Computed values

[SevenNet-0 (machine-learned potential)] orthorhombic WVO₅ in Amm2: cell volume per atom = 13.3 Å3/atom
[DFT (r2SCAN)] δ-TiH₂ in Fm3̄m, +2.4% uniaxial strain along [111]: cell volume per atom = 7.1 Å3/atom [observed: unstrained TiH2 (Fm-3m): volume 7.42 Å³/atom (diffraction)]
[DFT-PBEsol] BaSrZr2O6 in Pmm2: cell volume per atom = 14.4 Å3/atom
[PET-OMat-S (machine-learned potential)] D022 NbPd3 in I4/mmm, +1.2% biaxial strain in the (100) plane: cell volume per atom = 15.8 Å3/atom [observed: unstrained NbPd3 (I4/mmm): volume 14.90 Å³/atom (diffraction)]
[DFT-PBE] BC8 Ge: cell volume per atom = 22.3 Å3/atom [observed: Ge (Fd-3m): volume 22.63 Å³/atom (diffraction)]
[MACE-MPA-0 (machine-learned potential)] monoclinic Zn₄SbB₃O₁₀ in Cm: cell volume per atom = 12.1 Å3/atom
[SevenNet-0 (machine-learned potential)] orthorhombic Pd₇PtSi₄ in Pmm2: cell volume per atom = 14.6 Å3/atom
[rigid-ion Morse (force field)] tetragonal Ti₂BaSrO₆ in P4/mmm: cell volume per atom = 12.4 Å3/atom